With DFT-PBE, we obtain for α-GeTe (R3m) (-1% biaxial strain in the (0001) plane) (remark: without LO-TO splitting) a highest Γ-point phonon frequency of 139 1/cm. Experiment gives unstrained GeTe (rhombohedral, R3m) a highest zone-centre phonon of 122 cm⁻¹ (A1 mode, Raman).

With DFT-PBEsol, we obtain for villiaumite (NaF) (at a pressure of 3 GPa) (remark: without LO-TO splitting) a highest Γ-point phonon frequency of 278 1/cm. Experimentally, NaF (Fm-3m) at ambient pressure has a highest zone-centre phonon of 250.5 cm⁻¹.

With DFT-PBEsol, we obtain for antifluorite Na2O (remark: without LO-TO splitting) a highest Γ-point phonon frequency of 281 1/cm.

With PET-OMAD-S (machine-learned potential), we obtain for ordered Sn0.5Ge0.5Se2 (I-4) (remark: without LO-TO splitting) a highest Γ-point phonon frequency of 274 1/cm.

With PW91, we obtain for RuCuNb2 (P4/mmm) (remark: without LO-TO splitting) a highest Γ-point phonon frequency of 206 1/cm.

With DFT-PBEsol, we obtain for ZrMoSi2 (R-3m) (remark: without LO-TO splitting) a highest Γ-point phonon frequency of 364 1/cm.

With DFT-PBEsol, we obtain for TlCl (Fm-3m) (remark: without LO-TO splitting) a highest Γ-point phonon frequency of 77 1/cm. In the lab, TlCl (Pm-3m) shows a zone-centre TO phonon of 63 cm⁻¹ (infrared reflectivity oscillator fit).

With DFT-PBE, we obtain for A7 Sb (+1% (0001) biaxial strain) (remark: without LO-TO splitting) a highest Γ-point phonon frequency of 144 1/cm. Measurements on unstrained Sb (A7 (Sb-I), R-3m) find a highest zone-centre phonon of 149.8 cm⁻¹ (300 K, Raman spectroscopy).

Calculations on TiAlN2 (P-4m2) with DFT-PBEsol (remark: without LO-TO splitting) yield a highest Γ-point phonon frequency of 656 1/cm.

With PET-MAD-S 1.6 (machine-learned potential), we obtain for gamma TiAl (+1.5% (001) biaxial strain) (remark: without LO-TO splitting) a highest Γ-point phonon frequency of 330 1/cm.

With DFT-PBEsol, we obtain for KLaS2 (R-3m) (remark: without LO-TO splitting) a highest Γ-point phonon frequency of 239 1/cm.

With DFT-PBEsol, we obtain for AgAl (P-3m1) (remark: without LO-TO splitting) a highest Γ-point phonon frequency of 332 1/cm.